Simulation summary

α-cobalt orthosilicate | HSEsol | calculated band-gap energy 3.76 eV
Ba2Cu3O4Cl2 in I4/mmm | r²SCAN+D4 | calculated band-gap energy 0.00 eV
YbFe2O4 in No. 166 | r²SCAN0 | calculated band-gap energy 0.00 eV; vs experiment: YbFe2O4 (R-3m): optical gap 0.1 eV (approximate, linear extrapolation of absorption edge, epitaxial film on YSZ, optical absorption)
K4Nb2S11 in No. 29 | r²SCANh | calculated band-gap energy 2.27 eV
LiGaS2 in Pna21 | HSE06+D3 | calculated band-gap energy 4.43 eV; vs experiment: band gap 3.93 eV (300 K, optical absorption)
spinel CdCr2S4 in Fd-3m | vdW-DF2 | calculated band-gap energy 0.73 eV; vs experiment: optical gap 1.6 eV (spinel, 300 K, approximate)
KBOC (K3B6O10Cl) in No. 160, at the r2SCAN geometry | G0W0 from PBE | calculated band-gap energy 8.62 eV
Cs2MgGe3Se8 in No. 19, using the r2SCAN-rVV10 relaxed structure | G0W0 from HSE06 | calculated band-gap energy 3.29 eV; vs experiment: band gap 2.04 eV (orthorhombic)
vacancy-ordered double perovskite rubidium hexabromostannate | hybrid DFT (HSE06) | calculated band-gap energy 2.61 eV
CuInTe2 in I-42d | PBE0 | calculated band-gap energy 1.63 eV; vs experiment: band gap 0.95 eV
Tl2BiP2S7 in No. 15 | MS2 | calculated band-gap energy 2.38 eV
goslarite (ZnSO4·7H2O) | r²SCANh | calculated band-gap energy 6.53 eV
2H-MoSe2 in P63/mmc | r²SCANh | calculated band-gap energy 1.68 eV; vs experiment: band gap 1.08 eV (2H, 300 K, photocurrent spectroscopy)
CuFeS2 in I-42d, on the r2SCAN structure | G0W0 from HSE06 | calculated band-gap energy 1.24 eV; vs experiment: band gap 0.53 eV (chalcopyrite)
Ba6Al4(B6O13)(B6O14)(BO3)2 in No. 2 | DFT (r2SCAN) | calculated band-gap energy 5.14 eV
stannite-type copper zinc germanium selenide | PBE0 | calculated band-gap energy 1.51 eV; vs experiment: Cu2ZnGeSe4 (tetragonal): band gap 1.63 eV